Simulation summary

With GGA-PBE, we obtain for orthorhombic Ba2ZrTiO6 (barium zirconium titanium oxide) in #38 (+2% biaxial strain in the (100) plane) a cell volume per atom of 15 Å^3/atom.
With SevenNet-0 (machine-learned potential), we obtain for tetragonal Zr2NSe in #123 a bulk modulus B of 189 GPa.
With GGA-PBE, we obtain for cubic Au in #225 (at 2 GPa) a near-Fermi-level density of states (DOS, window half-width ≈ 0.2 eV) of 0.288 states/eV per atom, an average vF of 13.37 10⁵ m/s, a free-carrier plasma energy averaged over all directions of 8.819 eV and an orientation-averaged ρλ product of 8.568 10⁻¹⁶ Ω m². When Au (Fm-3m) at ambient pressure is measured, the plasma energy is 8.45 eV (Drude fit to optical data).
With PET-OMat-S (machine-learned potential), we obtain for trigonal Cd3Mg3SeTe5 in #156 (+3% shear strain between [11-20] and [1-100]) a strain energy per atom of 1.208 meV atom⁻¹ and a stress in shear of 0.376 GPa.
With DFT-LDA, we obtain for cubic intermetallic Fe3Sn in #225 a near-Fermi-level density of states (DOS, window half-width ≈ 0.2 eV) of 0.902 states/eV per atom, an average vF of 3.259 10⁵ m/s, a DOS spin polarization near EF of -42.02 % and a largest local magnetic moment (spin contribution) of 2.621 Bohr magnetons. Measurements on Fe3Sn (D0_19, P63/mmc) find an ordered moment of 2.27 μB (for Fe, 77 K).
With GGA-PBE, we obtain for hexagonal CdZnTe2 (cadmium zinc telluride) in #186 a ΔEf of -0.4 eV/atom.
With LAK, we obtain for monoclinic ZrTi7N8 (zirconium titanium nitride) in #10 (remark: doubtful: it includes the strain energy of another functional's geometry) a ΔEf of -1.8 eV/atom.
Calculations on orthorhombic Sn2Cs2Cl5Br in #65 with DFT-LDA yield a hole effective mass (harmonic mean over directions) of 0.057 mₑ.
With PBE+D3(BJ), we obtain for trigonal Bi5SbS6 in #156 a cell volume per atom of 26 Å^3/atom.
Calculations on KNbO3 in P4mm (+2% uniaxial strain along [100]) with HSE06@PBE yield a computed band-gap energy of 3.4 eV.
With GGA-PBE, we obtain for trigonal SnO2 (tin oxide) in #154 a computed direct band gap of 1.934 eV. Measurements on SnO2 (P42/mnm) find a band gap of 3.6 eV (n-type).
With GGA-PBEsol, we obtain for a free-standing 2D crystal of MoO3 (molybdenum oxide) (-0.75% biaxial strain in its plane) (remark: doubtful) a distance from Mo to its farthest first-shell neighbor of 2.087 angstrom.
With HSEsol, we obtain for α-cristobalite-like CO2 a computed band-gap energy of 8.9 eV.
Calculations on trigonal InGa3S4 (indium gallium sulfide) in #156 with DFT-LDA yield a minimum optical phonon frequency ω_min at the Γ point (imaginary modes negative) of 20.64 cm⁻¹.
Calculations on orthorhombic MgSeO4 in #63 (on the lattice of MgSO4) with DFT-LDA yield a computed direct band gap of 3.183 eV.
With r2SCAN meta-GGA, we obtain for tetragonal BaCdSb2 (barium cadmium antimonide) in #139 (-4.5% biaxial strain in the (001) plane) a computed band-gap energy of 0.0 eV.
With GGA-PBEsol, we obtain for trigonal HgTe (mercury telluride) in #154 a lattice constant a of 4.512 angstrom, a c-axis lattice parameter of 10.16 angstrom, a density ρ of 9.124 g/cm^3, an avg. NN distance rNN of 2.745 angstrom, a min. Hg–1NN distance of 2.745 angstrom and a distance from Hg to its farthest first-shell neighbor of 3.099 angstrom. In experiments on HgTe (zincblende, F-43m), the density is 8.21 g/cm³.
Calculations on rhombohedral InGaO3 (indium gallium oxide) in #161 (+3% biaxial strain in the (0001) plane) with HSE06@PBE yield a computed direct band gap of 2.943 eV. Measurements on unstrained InGaO3 (β-Ga2O3 type, C2/m) find a band gap of 3.3 eV (approximate).
Calculations on AsGe2BiSe5 in P3m1 (on the lattice of SbGe2BiSe5) with rev-vdW-DF2 (remark: doubtful: the gap is so narrow that the bands may be crossed or inverted) yield a computed direct band gap of 0.076 eV.
Calculations on vacancy-ordered double perovskite Rb2TeCl6 with GGA-PBE yield a cell volume per atom of 33 Å^3/atom. In experiments on Rb2TeCl6 (Fm-3m), the volume is 29.66 Å³/atom (diffraction).
With HSE06 hybrid DFT, we obtain for orthorhombic AgYSTe in #25 a computed direct band gap of 1.148 eV.
Calculations on WTiSi2 in Pmc21 (+1% uniaxial strain along [001]) with GGA-PBEsol yield a near-Fermi-level density of states (DOS, window half-width ≈ 0.2 eV) of 0.715 states/eV per atom, a strain energy per atom of 0.718 meV atom⁻¹ and an axial stress under uniaxial loading (tensile positive) of 1.670 GPa.
Calculations on tetragonal ScGa2AlN4 (scandium gallium aluminum nitride) in #111 with GGA-PBEsol yield a ΔEf of -1.1 eV/atom.
Calculations on rhombohedral CuCdSe2 (copper cadmium selenide) in #160 with PBE+SOC (remark: doubtful: it includes the strain energy of another functional's geometry) yield a ΔEf of -0.2 eV/atom.